Na3CoO3 (P-1): calculated and measured properties

Volume: calculated: PBE 14.15 Å³/atom; r2SCAN+U 13.58 Å³/atom; r2SCAN 13.53 Å³/atom | experiment: 13.78 Å³/atom (diffraction)